According to PBEsol+U, rhombohedral MgMnC₂O₆ (space group R3̄) has a maximum site-projected spin moment of 4.663 Bohr magnetons.
At the LDA+U level, a (112̄0) slab of trigonal BaMnWO₆ (space group P312) (5.1-Å-thick slab) shows a maximum site-projected spin moment of 2.704 Bohr magnetons.
At the SCAN+rVV10 level, monoclinic RbFeSe₂ (space group C2/c) shows a maximum site-projected spin moment of 3.453 Bohr magnetons. Experimentally, it has an ordered moment of 2.66 μB (for Fe, moment perpendicular to chain).
According to GGA-PBEsol, Mg substituting for Ag in KAgSiF6 (space group P312) (1 in 6) (remark: doubtful: the result may have an error that comes from the set-up or the analysis) has a maximum site-projected spin moment of 0.158 Bohr magnetons.
According to HISS, cubic perovskite BaOsO₃ has a maximum site-projected spin moment of 1.205 Bohr magnetons.
At the PBE0 level, tetragonal Cs₂FeF₄ (space group I4/mmm) shows a maximum site-projected spin moment of 3.739 Bohr magnetons.
At the HSE level, an ultrathin sheet of monoclinic TiCo₂Se₃ (space group P2₁/m) (2 ML) shows a maximum site-projected spin moment of 2.130 Bohr magnetons.
According to r²SCAN+D3(BJ)-ATM, Sc3MoO6 (space group R-3) has a maximum site-projected spin moment of 1.883 Bohr magnetons.
According to r²SCAN, a (010) slab of monoclinic SrAgVTe₃ (space group P2₁/m) (8.4-Å-thick slab) has a maximum site-projected spin moment of 2.337 Bohr magnetons.
At the r²SCAN+rVV10 level, tetragonal CrBO₄ (space group I4̄) shows a maximum site-projected spin moment of 1.008 Bohr magnetons.
According to r²SCAN+rVV10, La2FeCoO6 (space group R-3) has a maximum site-projected spin moment of 3.884 Bohr magnetons.
According to GGA-PBEsol, the Nb_V defect in cubic HfVF₆ (space group Fm3̄m) (1 out of 4) has a maximum site-projected spin moment of 2.337 Bohr magnetons.
At the HSE level, the (110) surface of Mn2NiAl3 (space group P4/mmm) (3.9 Å film) shows a maximum site-projected spin moment of 4.230 Bohr magnetons.
According to rVV10, an ultrathin sheet of triclinic MnTa₂F₁₂ (space group P1̄) (2 ML) has a maximum site-projected spin moment of 4.361 Bohr magnetons.
According to OFR2, tetragonal UNCl (space group P4/nmm) has a maximum site-projected spin moment of 1.944 Bohr magnetons.
At the LDA level, a (110) slab of β-RbCrCl₃ (space group C2/m) (12.0-Å-thick slab) (remark: not the ground state) shows a maximum site-projected spin moment of 3.683 Bohr magnetons.
At the r²SCAN+D4 level, the P_O defect (next to 6 Sr) in cubic ordered Ba₀.₂₅Sr₀.₇₅O (space group Pm3̄m) (1 out of 16) (remark: doubtful: differences from other cells or methods may come from unequal k-meshes, smearings or other settings) shows a maximum site-projected spin moment of 0.554 Bohr magnetons.
At the r²SCAN+rVV10 level, the (010) surface of NiV2O6 (space group Amm2) (10.7 Å film) shows a maximum site-projected spin moment of 1.635 Bohr magnetons.
According to r²SCAN+rVV10, Ni substituting for Fe in monoclinic FeAsO4 (space group P21/c) (1 in 8) (remark: not the ground state) has a maximum site-projected spin moment of 3.976 Bohr magnetons.
At the HSE06+D3 level, CuC4N2H4Cl2 (space group C2/m) shows a maximum site-projected spin moment of 0.661 Bohr magnetons.
According to HSEsol, the (11-20) surface of LaNiO3 (space group R-3c) (5.4 Å film) has a maximum site-projected spin moment of 0.935 Bohr magnetons.
According to optB88-vdW, the H_O defect (site 4 of 6) in triclinic P₂WO₈ (space group P1̄) (1 out of 32) (remark: doubtful: differences from other cells or methods may come from unequal k-meshes, smearings or other settings) has a maximum site-projected spin moment of 0.049 Bohr magnetons.
At the r²SCAN level, hexagonal Ni₂Mo₃O₈ (space group P6₃mc) shows a maximum site-projected spin moment of 1.666 Bohr magnetons. In experiments on it, the ordered moment is 1.1 μB (hexagonal, polar honeycomb M2Mo3O8 type, single crystal, for Ni, 2 K, single-crystal neutron diffraction).
At the r²SCAN level, orthorhombic MgVO₃ (space group Cmcm) shows a maximum site-projected spin moment of 0.789 Bohr magnetons.
At the AM05+U level, the Hᵢ (q = 0) defect in trigonal LaNiO₆At (space group P312) (27 atoms/cell) (remark: doubtful: differences from other cells or methods may come from unequal k-meshes, smearings or other settings) shows a maximum site-projected spin moment of 0.213 Bohr magnetons.
According to TASK, monoclinic Mn₃ReO₆ (space group P2₁/c) (remark: not the ground state; doubtful: the cells may be in different spin or electronic states, so their differences needn't come from the stated change) has a maximum site-projected spin moment of 4.569 Bohr magnetons. Measurements on Mn3ReO6 (P21/c) find an ordered moment of 4.5 μB (for Mn, the largest, on the perovskite's A sites, at 10 K, by neutron diffraction, on a powder).
At the r²SCAN level, triclinic NiTeO₂ (space group P1) shows a maximum site-projected spin moment of 1.399 Bohr magnetons.
At the GGA-PBEsol level, the (10-10) surface of EuHgPb (space group P63mc) (12.9 Å film) shows a maximum site-projected spin moment of 6.928 Bohr magnetons.
According to r²SCAN, AmOCl (space group P4/nmm) has a maximum site-projected spin moment of 5.439 Bohr magnetons.
At the r²SCAN level, tetragonal Be₃Cd₁₂AsSe₁₄ (space group I4̄) shows a maximum site-projected spin moment of 0.312 Bohr magnetons.
At the PBEsol+SOC level, a (001) slab of cubic MnTiF₆ (space group Fm3̄m) (7.9-Å-thick slab) shows a maximum site-projected spin moment of 4.540 Bohr magnetons and a maximum absolute site-resolved orbital moment m_orb of 0.000 Bohr magnetons.
According to HLE17, alpha-NiMoO₄ has a maximum site-projected spin moment of 1.603 Bohr magnetons. When NiMoO4 (C2/m) is measured, the ordered moment is 1.45 μB (for Ni, 1.5 K, neutron powder diffraction).